| compound | symmetry | case | method | theoretical minimum direct band gap [eV] | observed |
|---|---|---|---|---|---|
| scheelite-type silver pertechnetate | I41/a | +3% axial strain in the [001] direction | PBE | 1.886 | - |
| Sn6Ge2SSe5Te2 | Pm | - | PBE0@PBE | 1.959 | - |
| KLaSTe | R3m | - | HSE06 | 2.983 | - |
| ruthenium tetroxide (RuO4) | C2/c | (100) in-plane biaxial strain of -1.5% | rev-vdW-DF2 | 2.364 | - |
| PbHfBa2O6 | P4/mmm | +4.5% strain along [100], no Poisson relaxation | r2SCAN | 0.515 | - |
| rhodium(III) sulfide (Rh2S3) | R-3c | P = 1.5 GPa | optB88-vdW | 0.675 | Rh2S3 (orthorhombic, Pbcn) at ambient pressure: band gap = 0.8 eV (thermal gap) |
| Zr2HfS6 | - | two-dimensional structure, uniaxial ΔL/L0 = +1.5% along the in-plane direction orthogonal to a shortest lattice vector | GLLB-SC | 2.393 | - |
| PbHgSSe | P3m1 | - | GW (G0W0@LDA) | 0.619 | - |
| cubic double perovskite strontium magnesium molybdate | - | P = 7.5 GPa | PBE | 2.178 | Sr2MgMoO6 (I4/m) at ambient pressure: band gap = 2.7 eV (powder, diffuse reflectance) |
| TeMoN3F3 | Cm | - | MS2 | 1.200 | - |
| ZnMg2O3 | P-3m1 | - | revTPSS | 3.159 | - |
| rock-salt lithium hydride | - | - | HSE06@PBE | 3.973 | - |
| zinc-blende SnC | F-43m | - | GW (G0W0@PBE) | 1.131 | - |
| cinnabar mercury telluride | - | - | GW (G0W0@PBEsol) | 1.252 | HgTe (F-43m): band gap = 0 eV (a semimetal, at an unstated temperature) |
| Ge3SiO8 | C2 | +2% biaxial strain in the (001) plane | r2SCAN | 4.445 | - |
| matlockite (PbFCl) | P4/nmm | -2% biaxial strain in the (100) plane | LDA | 3.098 | unstrained PbFCl (P4/nmm): band gap = 5.2 eV (single crystal, reflection spectroscopy) |
| ordered Hf0.5Zr0.5O2 | Pc | +2.25% axial strain in the [001] direction | optB88-vdW | 3.929 | - |
| hexagonal lithium antimonide | P63/mmc | - | HSE06@PBE | 2.531 | Li3Sb (Fm-3m): smallest direct gap = 3.1 eV (film, optical) |
| aluminum tantalate (AlTaO4) | P-4m2 | - | GW (G0W0@PBE) | 4.537 | - |
| LuYO3 | I4/mcm | - | HSE06@PBE | 4.657 | - |
| La2Si3O9 | P63/m | - | HSE06@PBE | 7.051 | - |
| SnHfPb2O6 | P4/mmm | - | HSE06 | 3.642 | - |
| Ga6PAs5 | P3m1 | - | HSE06 | 1.580 | - |
| TaNaS3 | R3c | - | HSE06 | 1.437 | - |
| Cu2AgBr3 | Cmcm | - | HSEsol | 2.267 | - |
| germanium nitride (Ge3N4) | I-43d | - | r²SCAN+D3(BJ)-ATM | 2.515 | - |
| tungsten disulfide (WS2) | - | two-dimensional structure | GLLB-SC | 2.611 | - |
| MgZnO2 | P3m1 | +1.5% uniaxial strain along [0001] | HSE06@PBE | 3.545 | MgZnO2 (alloy, P63mc): band gap = 4.5 eV (film) |
| ordered Zr0.5Ti0.5O2 | Pmmm | +2% axial strain in the [001] direction | HSE06 | 3.376 | unstrained Zr0.5Ti0.5O2 (alloy, Pbcn): band gap = 3.65 eV (diffuse reflectance at room temperature) |
| 10H-ZnS | P63mc | at 1.5 GPa | PBEsol0 | 3.889 | ZnS (sphalerite, F-43m): band gap = 3.8 eV (p-type) |
| naquite (iron monosilicide) | - | (111) in-plane biaxial strain of +2% | PBE0 | 2.268 | unstrained FeSi (P213): smallest direct gap = 0.08 eV (single crystal, 4.2 K, infrared reflectivity and THz spectroscopy) |
| In6Ga2Se5S3 | Pm | -0.8% biaxial strain in the (001) plane | HSE06@PBE | 1.404 | - |